| Crystal | Symmetry | Theory | Result | experiment |
|---|---|---|---|---|
| FrICl₆ | R-3m, No. 166 | r2SCAN+rVV10 | mean net atomic charge of Fr from Bader analysis 0.90 e; mean net atomic charge of I from Bader analysis 1.81 e; mean net atomic charge of Cl from Bader analysis -0.45 e | - |
| cubic IrRuNbMg | F$\bar{4}$3m, no. 216 | r2SCAN | niobium 4d density of states at the Fermi energy per eV per niobium atom 0.044; ruthenium 4d density of states at the Fermi energy per eV per ruthenium atom 0.018; iridium 5d density of states at the Fermi energy per eV per iridium atom 0.014 | - |
| Rh3Pt2B2 | C2/m | r2SCAN | average atomic basin volume of rhodium from Bader analysis 13.8 Å^3; average atomic basin volume of platinum from Bader analysis 16.4 Å^3; average atomic basin volume of boron from Bader analysis 5.9 Å^3 | - |
| trigonal Cu$_3$NiSr$_2$Si$_2$ | P3m1, no. 156 | r2SCAN | product of resistivity and electron mean free path along the least favourable axis 60.2 ×10⁻¹⁶ Ω m² | - |
| orthorhombic Ir$_3$Mg$_3$Gd$_2$La | Amm2, no. 38 | r2SCAN | plasma frequency 2.42 eV; Fermi-surface rms average of v$_F$ 3.33 ×10⁵ m/s; ρλ 32.2 ×10⁻¹⁶ Ω m²; lowest plasma frequency ω$_p$ 2.06 eV; plasma frequency along the direction where it is highest 2.83 eV; ρλ product along the best axis 25.5 ×10⁻¹⁶ Ω m² | - |
| hexagonal AlPdTi | P6$_3$/mmc, no. 194 | r2SCAN | first-neighbor distance r(Pd–Al) 2.55 Å; Ti–Ti nearest-neighbor distance 2.71 Å | - |
| rhombohedral potassium bromate (KBrO$_3$) | R3m, no. 160 | r2SCAN | G 14.7 GPa; E-modulus 36.2 GPa; Poisson ratio 0.23; density ρ 3.28 g/cm3; K 21.0 GPa; A^U 0.89 | density 3.24 g/cm³, bulk modulus 18.8 GPa (powder, high-pressure X-ray diffraction) |
| Zr6RhZn | R-3 | r2SCAN | real part of the dielectric constant at a wavelength of 633 nm -11; imaginary part of the dielectric function at 633 nm 29 | - |
| LaScTaIr₂ | I-4m2, No. 119 | r2SCAN | formation energy -0.8 eV/atom | - |
| orthorhombic Ga$_2$ZnMg$_4$ | Cmcm, no. 63 | r2SCAN | absorptive part of the interband relative permittivity at 0.5 eV 153; absorptive part of the interband relative permittivity at 0.75 eV 92; absorptive part of the interband relative permittivity at 1 eV 71; absorptive part of the interband relative permittivity at 1.25 eV 53; absorptive part of the interband relative permittivity at 1.5 eV 41; absorptive part of the interband relative permittivity at 2 eV 28 | - |
| tetragonal ZnHgS$_2$ | I$\bar{4}$2d, no. 122 | r2SCAN | energy above the convex hull 22 meV atom⁻¹; energy of cohesion 2.55 eV/atom; density ρ 6.09 g/cm3; formation energy with SOC -0.597 eV/atom | - |
| tetragonal Zn$_3$NbHf$_4$ | P4/mmm, no. 123 | r2SCAN | hafnium 5d density of states at the Fermi energy per eV per hafnium atom 0.91; niobium 4d density of states at the Fermi energy per eV per niobium atom 1.68; zinc 3d density of states at the Fermi energy per eV per zinc atom 0.017 | - |
| Mg₂LiRb₃Cl₈ | P3̄m1, trigonal | r2SCAN+rVV10 | formation energy -2.2 eV/atom | - |
| orthorhombic ZnTiZr$_4$ | Cmmm, no. 65 | r2SCAN | average atomic basin volume of zirconium from Bader analysis 20.7 Å^3; average atomic basin volume of titanium from Bader analysis 18.5 Å^3; average atomic basin volume of zinc from Bader analysis 22.9 Å^3 | - |
| triclinic MgCoSn$_2$V$_3$P$_6$O$_{24}$ | P1, no. 1 | r2SCAN+U | average atomic basin volume of magnesium from Bader analysis 5.2 Å^3; average atomic basin volume of cobalt from Bader analysis 10.0 Å^3; average atomic basin volume of tin from Bader analysis 23.5 Å^3; average atomic basin volume of vanadium from Bader analysis 7.6 Å^3; average atomic basin volume of phosphorus from Bader analysis 2.8 Å^3; average atomic basin volume of oxygen from Bader analysis 15.3 Å^3 | - |
| SnBaF₄ | Amm2, orthorhombic | r2SCAN | average volume per atom 19 Å^3/atom | - |
| trigonal In$_2$Mg$_7$ | P$\bar{3}$1m, no. 162 | r2SCAN | abs. cross section per particle volume (small sphere in water, 400–700 nm) 4.6 μm²/μm³; abs. cross section per particle volume (small sphere in water, 700–1350 nm) 1.3 μm²/μm³ | - |
| orthorhombic FeYC | Imma, no. 74 | r2SCAN | total magnetic moment per atom 0.0 Bohr magnetons per atom | - |
| tetragonal BeZnO$_2$ | I$\bar{4}$2d, no. 122 | r2SCAN | magnitude of C$_Q$(Be) 0.077 MHz; max. NQR freq. (Be) 0.039 MHz; EFG V$_{zz}$ (O) -1.23 ×10²¹ V/m²; oxygen electric field gradient (EFG) asymmetry parameter 0.92; magnitude of C$_Q$(O) 0.763 MHz; max. NQR freq. (O) 0.204 MHz | - |
| C6H5NO4S | P21/c | r2SCAN+rVV10 | electron DOS mass m$_{de}$ 7.7 m₀; effective density of states at the conduction band edge at room temperature 5.4e+20 per cm³; spacing of the two lowest CBs 0.00 eV; effective mass (holes) 2.5 m₀; density of states effective mass of holes 4.6 m₀; 300 K effective density of valence-band states N$_V$ 2.5e+20 per cm³ | - |
| Ba2YAg5S6 | C2/m | r2SCAN | single-crystal elastic constant C11 81.6 GPa; single-crystal elastic constant C12 40.7 GPa; single-crystal elastic constant C13 43.4 GPa; single-crystal elastic constant C22 97.3 GPa; single-crystal elastic constant C23 39.3 GPa; single-crystal elastic constant C33 107 GPa | - |
| monoclinic BaCuSe$_2$O$_6$ | P2$_1$/c, no. 14 | r2SCAN | formation energy -1.4 eV/atom | - |
| monoclinic SnCo$_3$Te$_5$ | P2/m, no. 10 | r2SCAN | Co 3d orbital occupancy per atom 8.0; band center ε_3d − E$_F$ of occupied Co states -1.93 eV; Sn 5s orbital occupancy per atom 1.7; band center ε_5s − E$_F$ of occupied Sn states -7.10 eV; Sn 5p orbital occupancy per atom 2.5; band center ε_5p − E$_F$ of occupied Sn states -3.08 eV | - |
| Fe3Co3Ni2 | Immm | r2SCAN | formation energy -0.1 eV/atom | - |